[EAM (force field)] CoPtNi (space group P3m1, no. 156): lowest q = 0 optical phonon frequency ν_opt (minus sign if imaginary) = 82.10 1/cm
[DFT (PBE)] spinel zinc indate (space group Fd-3m, no. 227), +1% biaxial strain in the (001) plane, other dimensions held: E_strain = 2.117 meV atom⁻¹, half-trace of the in-plane stress tensor (compression negative) = 2.850 GPa
[SCAN] CdSiN2 (space group R3m, no. 160), on the lattice of ZnSiN2: calculated Eg (direct) = 0.487 eV
[DFT (PBE)] potassium niobate (KNbO3) (space group Amm2, no. 38), started as Pm: total-energy difference E − E_Amm2 = 0.00 meV atom⁻¹
[DFT (PBEsol)] SrBiO3 (space group P21/c), +3% biaxial strain in the (001) plane: calculated Eg (direct) = 0.884 eV
[PET-OMAD-S (machine-learned potential)] Cd3Mg3S4Se2 (space group P3m1) (remark: without LO-TO splitting): highest-frequency Γ mode without LO–TO splitting = 374 1/cm
[AM05] WC-type NbN (space group P-6m2), at 6 GPa: DOS near EF (about ±0.2 eV) = 0.119 states/eV per atom, ħω_p (directional average) = 1.730 eV, direction-averaged ρλ = 54.39 10⁻¹⁶ Ω m², ρ0λ within the basal plane = 49.48 10⁻¹⁶ Ω m², ρλ along the c-axis = 67.86 10⁻¹⁶ Ω m²; vs lab value: NbN (Fm-3m): plasma energy 7.17 eV (film, 295 K, Drude-Lorentz fit to published optical spectra)
[r2SCAN+SOC] cubic magnesium stannide (remark: doubtful): GH = 31.97 GPa, Young's modulus (Voigt–Reuss–Hill average) = 77.83 GPa, elastic stiffness constant C11 = 80.10 GPa, elastic stiffness constant C12 = 28.72 GPa, elastic stiffness constant C44 = 37.01 GPa, νH = 0.217; vs lab value: shear modulus 34.2 GPa (Voigt average from measured stiffnesses), C11 82.4 GPa, C12 20.8 GPa, C44 36.6 GPa (sound velocities)
[DFT (PBE)] ordered CsSn2Cl2.5Br2.5 (space group Cm, no. 8): unit-cell parameter a = 12.07 Å, lattice parameter b = 15.78 Å, lattice constant c = 8.514 Å, ρ = 3.804 g/cm3, avg. NN distance rNN = 2.830 Å, interaxial angle β in the conventional cell = 134.8 degrees
[DFT (PBE)] tantalum phosphide (TaP) (space group P-6m2, no. 187) (remark: without LO-TO splitting): highest-frequency Γ mode without LO–TO splitting = 359 1/cm; vs lab value: TaP (I41md): highest zone-centre phonon 411 cm⁻¹ (single crystal, Raman at room temperature)
[DFT (PBE)] hexagonal molybdenum phosphide, +1.6% uniaxial strain along [11-20]: V/N = 15 Å³ per atom; vs lab value: unstrained MoP (P-6m2): volume 14.35 Å³/atom (diffraction)
[DFT (PBE)] CuPt-ordered In0.5Ga0.5As (space group R3m, no. 160), -0.5% biaxial strain in the (0001) plane: unit-cell parameter a = 4.202 Å, lattice constant c = 20.79 Å, ρ = 5.238 g/cm3, avg. NN distance rNN = 2.535 Å, shortest In–neighbor distance in the first coordination shell = 2.621 Å, first-shell In bond distance (max.) = 2.675 Å
[r2SCANh] Ca2Ti2MnO8 (space group C2/m), +1% biaxial strain in the (001) plane (remark: doubtful: the step to a band edge, which was taken from another method's bands, may not hold here): calculated band gap = 3.7 eV
[DFT (PBE)] ordered CdTe0.25Se0.75 (space group P-43m, no. 215): V/N = 31 Å³ per atom
[DFT (PBE)] Mg2AuCu3 (space group R-3m): E_f = -0.2 eV atom⁻¹
[MS2] sodium lanthanum titanate (NaLaTi2O6) (space group I-42m, no. 121): calculated Eg (direct) = 2.475 eV
[DFT (PBE)] PbAl2TiO6 (space group R32, no. 155): me* = 1.63 m0
[LDA (VWN)] DyY (space group P-6m2, no. 187): DOS near EF (about ±0.2 eV) = 6.584 states/eV per atom, mean Fermi speed = 0.709 10⁵ m/s, spin polarization ratio near the Fermi energy = -75.65 %, max. atomic spin moment ms = 4.711 μB
[GLLB-SC] Pb2ZrSnO6 (space group Pmm2, no. 25), +3.6% biaxial strain in the (010) plane: calculated Eg (direct) = 3.853 eV
[DFT (r2SCAN)] TlI, sheet, +1.5% biaxial strain in its plane: E_vac − E_CBM = 2.3 eV
[PET-OMat-S (machine-learned potential)] GeSi3C3Sn (space group P3m1, no. 156), +1.2% biaxial strain in the (11-20) plane: E_strain = 3.736 meV atom⁻¹, half-trace of the in-plane stress tensor (compression negative) = 3.399 GPa
[DFT-LDA] Ti2TaNbCo8 (space group P3m1): total magnetic moment per atom = 0.2 μB/atom
[DFT (PBE)] GaAlBAs3 (space group C2221, no. 20): V/N = 20 Å³ per atom
[DFT (r2SCAN)] ordered Sn0.3Ge0.4Si0.3 (space group Cm, no. 8), +3% biaxial strain in the (11-20) plane: V/N = 26 Å³ per atom
[optB88-vdW] rock salt hafnium carbide, +0.5% biaxial strain in the (110) plane: DOS near EF (about ±0.2 eV) = 0.141 states/eV per atom, E_strain = 1.038 meV atom⁻¹, half-trace of the in-plane stress tensor (compression negative) = 2.591 GPa
[DFT (PBEsol)] ordered Rb0.5Li0.5Te (space group P63/mmc, no. 194), at 1.5 GPa: V/N = 34 Å³ per atom
[PET-OMat-S (machine-learned potential)] copper germanide (Cu3Ge) (space group P-6m2, no. 187): V/N = 13 Å³ per atom
[GFN1-xTB (tight binding)] CoNiSi4 (space group P4/mmm, no. 123), -0.8% uniaxial strain along [100]: E_strain = 0.069 meV atom⁻¹, stress along the uniaxial loading direction (positive for tension) = -0.633 GPa
[PBE+D3(BJ)] ordered Ge0.5Sn2.5N4 (space group Pm, no. 6) (remark: doubtful: the gap is so narrow that the bands may be inverted): reciprocal of the direction-averaged inverse hole effective mass = 1.504 m0
[PBE+D3(BJ)] ordered NbS0.25Se1.75 (space group P3m1, no. 156): E_f = -0.9 eV atom⁻¹
[PET-OMat-S (machine-learned potential)] SnWO5 (space group Pmn21, no. 31) (remark: doubtful): V/N = 15 Å³ per atom
[DFT (PBEsol)] SiGe5N8 (space group Cc), -2.4% biaxial strain in the (001) plane: first-shell Si bond distance (max.) = 1.743 Å, relative change in the (001) interplanar spacing = 1.644 %